Computed values

crystal	space group	case	theory	remark	calculated optical (excitonic) gap [eV]	measured
ReO3-type ScF₃	-	on the r2SCAN structure	r²SCAN with independent particles and HSE06's gap, where absorption reaches 1 per μm	by direct transitions alone, 0.51 eV above the indirect gap	9.31	-
BiTeI	P3m1	on the r2SCAN+rVV10 structure	r²SCAN+rVV10 with independent particles and G0W0's gap, where absorption reaches 1 per μm	-	1.93	optical gap = 0.46 eV (E parallel to c, possibly direct transition)
CdSc₂S₄ thiospinel	-	on the r2SCAN structure	G0W0 and the Wannier-Mott model, for the lowest exciton, which may be dark or indirect	with the binding by the Wannier–Mott model	2.40	optical gap = 2.3 eV (spinel, optical absorption)
PdSe	P4₂/mbc	on the r2SCAN structure	r²SCAN with independent particles and HSE06's gap, where absorption reaches 1 per μm	by direct transitions alone, 0.10 eV above the indirect gap	1.02	PdSe (B34, P42/m): band gap = 0.2 eV (polycrystal, thermal gap, n-type)
rock-salt BaSe	Fm-3m	on the r2SCAN+rVV10 structure	r²SCAN+rVV10 with independent particles and G0W0's gap, where absorption reaches 1 per μm	by direct transitions alone, 0.22 eV above the indirect gap	3.80	band gap = 3.6 eV
Pr2Te4O11	C2/c	on the r2SCAN structure	G0W0 and the Bethe-Salpeter equation, for the lowest exciton, which may be dark or indirect	estimated for the indirect exciton, with the direct one at 4.88 eV; 4f levels left out	4.70	-
Sn2Ta2O7	Fd-3m	on the r2SCAN structure	r²SCAN with independent particles and HSE06's gap, where absorption reaches 1 per μm	by direct transitions alone, 0.15 eV above the indirect gap	2.46	-
La₄FeSb₂S₁₀	Pbcm	on the HSE06 structure	r²SCAN with independent particles and HSE06's gap, where absorption reaches 1 per μm	-	2.12	La4FeSb2S10 (phase not stated): optical gap = 1.0 eV
defect chalcopyrite CdIn₂Te₄	-	on the r2SCAN+rVV10 structure	G0W0 and the Wannier-Mott model, for the lowest exciton, which may be dark or indirect	with the binding by the Wannier–Mott model	1.85	band gap = 1.26 eV
cubic CdF₂	-	on the r2SCAN structure	r²SCAN with independent particles and G0W0's gap, where absorption reaches 1 per μm	by direct transitions alone, 0.87 eV above the indirect gap	7.32	band gap = 8.0 eV (cubic fluorite)
Ba₃Tb₂P₄S₁₆	Pbcn	on the r2SCAN structure	G0W0 and the Bethe-Salpeter equation, for the lowest exciton, which may be dark or indirect	4f levels left out	3.75	-
Cs₃Cu₂I₅	Pnma	on the r2SCAN+rVV10 structure	r²SCAN+rVV10 with independent particles and HSE06's gap, where absorption reaches 1 per μm	-	4.04	band gap = 3.8 eV (single crystal)
Sn2P2S6	Pc	on the r2SCAN structure	G0W0 and the Bethe-Salpeter equation, for the lowest exciton, which may be dark or indirect	estimated for the indirect exciton, with the direct one at 3.11 eV	3.02	-
alpha-BiB3O6	C2	on the r2SCAN structure	r²SCAN with independent particles and r²SCAN's gap, where absorption reaches 1 per μm	by direct transitions alone, 0.54 eV above the indirect gap	4.96	band gap = 4.55 eV (single crystal)
BaHgSe₂	Pmc2₁	on the r2SCAN+rVV10 structure	G0W0 and the Wannier-Mott model, for the lowest exciton, which may be dark or indirect	with the binding by the Wannier–Mott model	1.79	band gap = 1.56 eV (optical diffuse reflectance spectroscopy)
rock-salt LiH	-	on the r2SCAN structure	r²SCAN with independent particles and HSE06's gap, where absorption reaches 1 per μm	-	3.97	-
TlBiS₂	R3̄m	on the r2SCAN+rVV10 structure	r²SCAN+rVV10 with independent particles and HSE06's gap, where absorption reaches 1 per μm	-	1.17	band gap = 0.4 eV
CdCl2	R-3m	on the r2SCAN+rVV10 structure	G0W0 and the Bethe-Salpeter equation, for the lowest exciton, which may be dark or indirect	estimated for the indirect exciton, with the direct one at 5.51 eV	5.32	band gap = 6.4 eV (single crystal, near-normal-incidence reflectance)
Cs₃Sb₂Br₉	P3̄m1	on the r2SCAN+rVV10 structure	r²SCAN+rVV10 with independent particles and HSE06's gap, where absorption reaches 1 per μm	-	2.43	optical gap = 2.3 eV (trigonal)
CsInTe2	C2/c	on the r2SCAN+rVV10 structure	G0W0 and the Wannier-Mott model, for the lowest exciton, which may be dark or indirect	with the binding by the Wannier–Mott model	2.73	CsInTe2 (I4/mcm): band gap = 2.16 eV
tetragonal ZrO₂	-	on the r2SCAN structure	r²SCAN with independent particles and HSE06's gap, where absorption reaches 1 per μm	by direct transitions alone, 0.09 eV above the indirect gap	5.80	band gap = 5.8 eV (tetragonal)
rock-salt PbSe	-	on the r2SCAN+rVV10 structure	r²SCAN+rVV10 with independent particles and G0W0's gap, where absorption reaches 1 per μm	-	1.04	band gap = 0.28 eV (300 K)
α-BaZn2As2	Pnma	on the r2SCAN structure	r²SCAN with independent particles and HSE06's gap, where absorption reaches 1 per μm	-	1.44	BaZn2As2 (tetragonal ThCr2Si2-type (beta), I4/mmm): band gap = 0.23 eV (ceramic, four-probe dc conductivity)
In₆S₇	P2₁/m	on the r2SCAN structure	r²SCAN with independent particles and HSE06's gap, where absorption reaches 1 per μm	-	1.19	band gap = 0.64 eV (single crystal, electrical conductivity and Hall coefficient against temperature)